crystal, symmetry, system, theory, volume [Å³/atom], observed
Sn7Si5, P3m1, -2% biaxial strain in the (0001) plane, DFT-PBEsol, 28, -
AlMoRhCo, "Pmmm, orthorhombic", pressurized to 7.5 GPa, PET-OMat-S (machine-learned potential), 13, -
HfWN2, "P-3m1, trigonal", -, DFT-PBE, 11, -
ordered AlSe0.5S0.5, "Pmn21, orthorhombic", uniaxial strain ∥ [001]: +1%, DFT-PBE, 26, -
ZnZr2, "I4/mmm, tetragonal", -, PET-OMat-S (machine-learned potential), 21, -
HfO2, P42/nmc, -, vdW-DF-cx, 11, HfO2 (P21/c): volume 11.53 Å³/atom (diffraction)
ordered GaP0.8As0.2, "R3m, rhombohedral", -, SevenNet-l3i5 (machine-learned potential), 21, -
NaAuC2N2, "R-3, rhombohedral", pressurized to 7.5 GPa, r2SCAN+rVV10, 14, -
ordered Hf0.25Zr0.25Ti0.5O2, "Pmm2, orthorhombic", -, SevenNet-l3i5 (machine-learned potential), 10, -
Ba2BiSbS6, "C2/m, monoclinic", uniaxial strain ∥ [100]: +3%, SevenNet-0 (machine-learned potential), 28, -
L21 LaAg2In, -, under biaxial strain of +3% in the (110) plane, DFT-r2SCAN, 24, unstrained LaAg2In (Fm-3m): volume 22.90 Å³/atom (diffraction)
Bi4As, I4/mmm, -, DFT-PBE, 30, -
titanium monosilicide, "Cmmm, orthorhombic", uniaxial strain ∥ [001]: -2.4%, DFT-PBE, 15, -
W2MoS9, Cmmm, at 3 GPa, GFN1-xTB (tight binding), 27, -
SrPbSn2O6, "P4/mmm, tetragonal", -, DFT-PBEsol, 13, -
TaV2W3, "Cmmm, orthorhombic", uniaxial strain ∥ [100]: -0.75%, PET-OMat-S (machine-learned potential), 16, -
ordered Mg0.5Zn0.5O, "P3m1, trigonal", uniaxial strain ∥ [11-20]: -0.8%, PET-OMAD-S (machine-learned potential), 12, -
CsRbHfF6, "P3m1, trigonal", uniaxial strain ∥ [11-20]: +2%, DFT-PBE, 20, -
ordered Ba0.5Ca0.5TiO3, "Amm2, orthorhombic", under biaxial strain of -1% in the (001) plane, DFT-PBE, 13, -
ordered Bi2Se0.5Te2.5, "Cm, monoclinic", pressurized to 4 GPa, vdW-DF2, 35, -
TiZr2NbSi4, "Pmm2, orthorhombic", -, PET-OMat-S (machine-learned potential), 17, -
Bi4AsO4I, "C2/m, monoclinic", uniaxial strain ∥ [100]: +1.5%, PBEsol+D3(BJ), 19, -
ordered TaWS2.5Se1.5, "Cm, monoclinic", under biaxial strain of +4.5% in the (100) plane, optB88-vdW, 22, -
AlGa2P3, "Imm2, orthorhombic", -, PET-OMat-S (machine-learned potential), 21, -